Computed values

[DFT (r2SCAN)] CaHfO (P3̄m1): net spin moment = 0.00 μB/atom
[r2SCAN+rVV10] AgAuCF₆ (P1̄): heat of formation = -1.54 eV/atom
[DFT (r2SCAN)] Ga₂AlAs₃ (Imm2): heat of formation = -0.51 eV/atom
[DFT (r2SCAN)] Sc₂Si (P6̄2m): crystallographic density Dx = 3.21 g/cc, E_compound − E_competing phases = 34 meV/atom, cohesive energy Ec = 4.93 eV/atom, D(EF) = 0.50 per eV per atom
[DFT-PBEsol] ScCoPd2 (P4/mmm): crystallographic density Dx = 9.11 g/cc, E_compound − E_competing phases = 148 meV/atom, D(EF) = 1.07 per eV per atom
[DFT (r2SCAN)] Li₂Y₂Ge₂Mo₉O₂₄ (R3m): crystallographic density Dx = 5.43 g/cc, E_compound − E_competing phases = 27 meV/atom, cohesive energy Ec = 5.83 eV/atom
[DFT (r2SCAN)] BaBe(BF4)F3 (P21), (110) surface: surface energy σ = 0.32 J/m^2
[DFT (r2SCAN)] Al2Ge3N4 (Pca21): net spin moment = 0.00 μB/atom
[HSE06+D3] FeSnSe3 (C222): net spin moment = 0.00 μB/atom
[hybrid DFT (HSE06)] MnVBO₄ (Pnma): calculated band gap = 2.52 eV
[DFT (r2SCAN)] Fe₂SiO₄ (R3m): calculated band gap = 0.62 eV
[DFT (r2SCAN)] V₂FeC₂ (I4/mmm): net spin moment = 0.00 μB/atom
[DFT (r2SCAN)] RbNaCoMnSe₃ (P1̄): heat of formation = -0.96 eV/atom
[r2SCAN+rVV10] BiNbSb₂Te₆ (P1): crystallographic density Dx = 6.73 g/cc, E_compound − E_competing phases = 33 meV/atom, cohesive energy Ec = 3.25 eV/atom, D(EF) = 0.11 per eV per atom
[DFT (r2SCAN)] MgVBe2 (Pmm2): cell volume per atom = 13.7 Å³/atom
[the RPA on formation and cohesion (on r2SCAN's orbitals)] LaY₂H₆ (P4/mmm): energy of formation from the elements within the RPA = -0.72 eV/atom
[DFT (r2SCAN)] HfZn₃ (R3̄m): G = 38.5 GPa, modulus of elasticity = 104 GPa
[DFT (r2SCAN)] berlinite (AlPO4) (P3121): cell volume per atom = 12.9 Å³/atom [measured: volume 12.86 Å³/atom (diffraction)]
[DFT (r2SCAN)] CrMnFeC (Pna2₁): net spin moment = 0.69 μB/atom
[r2SCAN+rVV10] Ga2TiS5 (P21/m): net spin moment = 0.00 μB/atom
[r2SCAN+DMFT at 600 K with a fixed double counting] MnVWTe₆ (P3m1), double counting: fixed, bands: r2scan, kelvin: 600: magnetic-ion share of the DMFT DOS at the gap edge where that share is smaller (0 if gapless or if a wide band sets the gap) = 0.00 %
[hybrid DFT (HSE06)] Ba₂YBiO₆ (C2/m): calculated band gap = 3.82 eV
[DFT (r2SCAN)] MnFe2CoB4 (Pm): crystallographic density Dx = 6.90 g/cc, E_compound − E_competing phases = 41 meV/atom, cohesive energy Ec = 5.55 eV/atom, D(EF) = 0.43 per eV per atom
[r2SCAN+rVV10] Zn3InBi3 (P-1): calculated band gap = 0.00 eV